Calculations on Rh (R-3m) with r²SCAN yield a cell parameter a of 2.694 Å, a c of 19.77 Å, a theoretical density of 12.38 g/cm³ and a mean nearest-neighbour distance of 2.681 Å. Experimentally, Rh (fcc, Fm-3m) has a density of 12.4 g/cm³ (293 K).

Calculations on RhN2 (Pnnm) with r²SCAN yield a cell parameter a of 4.015 Å, a lattice parameter b of 4.868 Å, a c of 2.823 Å, a theoretical density of 7.878 g/cm³, a mean nearest-neighbour distance of 1.561 Å and a distance from nitrogen to the closest atom in its first coordination shell of 1.303 Å. When RhN2 (Pnnm) is measured, a = 3.982, b = 4.858, c = 2.834 Å (on the paper's own axes).

With r²SCAN, we obtain for wolframite indium orthoniobate (+1.6% uniaxial strain along [100]) a cell parameter a of 4.940 Å, a lattice parameter b of 5.763 Å, a c of 5.129 Å, a theoretical density of 6.182 g/cm³, a mean nearest-neighbour distance of 1.957 Å and a distance from indium to the closest atom in its first coordination shell of 2.124 Å. As measured, InNbO4 (P2/c) has a = 4.836, b = 5.771, c = 5.144 Å (powder X-ray diffraction, on the paper's own axes).

Calculations on Y₃RuSn₃Ge₂ (P6̄2m) (+0.75% uniaxial strain along [1-100]) with r²SCAN yield a cell parameter a of 7.462 Å, a c of 4.215 Å, a theoretical density of 7.177 g/cm³, a mean nearest-neighbour distance of 2.875 Å, a distance from yttrium to the closest atom in its first coordination shell of 3.030 Å and a largest Y–ligand distance in the first coordination shell of 3.407 Å.